Calculated properties

compound & space group & system & experimental value & theory & remark & result \\
\hline
hexagonal MoVS₄ & P6̄m2, hexagonal & +1.5% biaxial strain in the (0001) plane & - & PBE+D3(BJ) & - & unit-cell parameter a 3.192 Å; unit-cell parameter c 11.76 Å; density 4.404 g/cc; mean nearest-neighbour distance 2.383 Å; shortest bond length from Mo to its first coordination sphere 2.408 Å; largest Mo–ligand distance in the first coordination shell 2.408 Å \\
trigonal platinum disulfide & P3̄m1, trigonal & +2% biaxial strain in the (0001) plane, other dimensions held & - & GFN1-xTB (tight binding) & - & strain energy 6.906 meV per atom; average in-plane stress (tensile positive) 3.445 GPa \\
orthorhombic ordered GaP₀.₇₅Sb₀.₂₅ & Amm2, orthorhombic & - & - & GFN1-xTB (tight binding) & without LO-TO splitting & highest-frequency Γ mode without LO–TO splitting 310 1/cm \\
cubic platinum silicide & P2₁3, cubic & - & PtSi (Pnma): volume 14.79 Å³/atom (diffraction) & SevenNet-l3i5 (machine-learned potential) & - & cell volume per atom 14.8 Å^3/atom \\
δ′-NbN & P63/mmc & started as P63/mmc & NbN (hexagonal epsilon-NbN, P63/mmc): Poisson's ratio 0.272 (ceramic, 300 K, ultrasonic interferometry), longitudinal speed of sound 8.77 km/s (ceramic, 300 K, ultrasonic interferometry), transverse speed of sound 4.91 km/s (ceramic, 300 K, ultrasonic interferometry), Debye temperature 738 K (ceramic, 300 K, from elastic constants, ultrasonic interferometry) & PET-MAD-S 1.6 (machine-learned potential) & - & elastic stiffness c44 172.2 GPa; Poisson's ratio from the Hill-averaged bulk and shear moduli 0.198; longitudinal sound velocity v_l (polycrystalline) 7.603 km/s; isotropic aggregate V_S 4.665 km/s; Debye temperature from elastic constants 695.2 K \\
hexagonal WMo₂VSe₈ & P6̄m2, hexagonal & - & - & r2SCAN+rVV10 & - & density of states within about 0.4 eV of the Fermi energy 0.111 states/eV per atom; spin polarization near E_F -25.73 %; largest atomic spin magnetic moment 1.086 μB \\
2H delafossite copper gallium oxide & - & - & CuGaO2 (Pna21): optical gap 1.47 eV (at an unstated temperature, by diffuse reflectance, on a powder) & PBE & - & computed direct band gap 1.448 eV \\
hexagonal cesium manganese iodide & P6₃/mmc, hexagonal & -1.2% biaxial strain in the (0001) plane & unstrained CsMnI3 (P63/mmc): volume 40.42 Å³/atom (diffraction) & CHGNet 0.3.0 (machine-learned potential) & - & cell volume per atom 41.6 Å^3/atom \\
orthorhombic Rb₂SrSnIBr₅ & Pmmm, orthorhombic & - & - & PBEsol & - & density 3.636 g/cc; mean nearest-neighbour distance 3.133 Å; unit-cell parameter a 5.798 Å; unit-cell edge length b 6.110 Å; unit-cell parameter c 11.65 Å; ⟨d⟩ from the Sr site to its 6 NNs 2.974 Å \\
monoclinic Zr₅CN₄ & C2/m, monoclinic & +1% biaxial strain in the (001) plane & - & PBE & - & density of states within about 0.2 eV of the Fermi energy 0.308 states/eV per atom; strain energy 3.938 meV per atom; average in-plane stress (tensile positive) 4.887 GPa \\
rhombohedral ordered AlP₀.₅As₀.₅ & R3m, rhombohedral & - & - & PBE+D3 & doubtful: it includes the strain energy of another functional's geometry & formation energy per atom -0.55 eV per atom \\
CaLaSn2O6 & R32 & - & - & PBE & - & density 5.961 g/cc; mean nearest-neighbour distance 2.195 Å; unit-cell parameter a 5.886 Å; unit-cell parameter c 14.27 Å; ⟨d⟩ from the Ca site to its 3 NNs 2.335 Å \\